First-principles data

Task: estimate the r2SCAN result for BaCrS2 [P4/nmm] (spins up-up-down-down).
Answer: highest spin moment of any atom 3.222 Bohr magnetons and E − E(FM start) 72.32 meV per Cr atom

Q: What does rVV10 give for carbon oxysulfide [R3m, #160] ((10-10) biaxial strain, ε = +2%) (remark: doubtful)?
A: The directional harmonic mean hole mass ⟨1/m<sub>h</sub>*⟩⁻¹ is 3.383 mₑ.

Q: What does HSE06 give for the hafnium zirconium platinum telluride HfZrPtTe<sub>6</sub> [Cm, #8]?
A: The calculated energy band gap is 0.41 eV.

Q: What does r2SCAN give for TiRu3 [I4/mmm]?
A: The atomic volume is 14.0 Å³ per atom.

Task: estimate the LDA result for intermetallic Ga<sub>8</sub>Pb [I4/mmm, #139] (in the Al<sub>8</sub>Pb lattice).
Answer: density of states N(E) averaged over approximately E<sub>F</sub> ± 0.2 eV 0.386 states/eV per atom

Q: What does MACE-MPA-0 (machine-learned potential) give for Ag2CoSiTe4 [I-42m]?
A: The E<sub>f</sub> is -0.03 eV/atom.

Q: What does r2SCAN give for CuMnO2 [P-1] (-1% biaxial strain in the (001) plane)?
A: The directional harmonic mean hole mass ⟨1/m<sub>h</sub>*⟩⁻¹ is 2.047 mₑ, the highest spin moment of any atom is 3.685 Bohr magnetons, the strain energy per atom is 1.815 meV/atom and the ⟨σ<sub>∥</sub>⟩ (tension positive) is -2.104 GPa.
As measured, unstrained CuMnO2 (triclinic, magnetically ordered, P-1) has an ordered moment of 3.05 μB (powder, for Mn, earlier neutron diffraction).

Task: estimate the HSE06 result for InGeP [P6<sub>3</sub>mc, #186].
Answer: density of states N(E) averaged over approximately E<sub>F</sub> ± 0.2 eV 0.350 states/eV per atom